orthorhombic RbH2PO4 (Fdd2): theory against experiment

### Volume
| source | value | notes |
|---|---|---|
| experiment | 13.04 Å³/atom | diffraction |
| r²SCAN | 13.3 Å³/atom | calculated |
| PBE | 14.08 Å³/atom | calculated |
| MACE-MPA-0 (machine-learned potential) | 13.88 Å³/atom | calculated |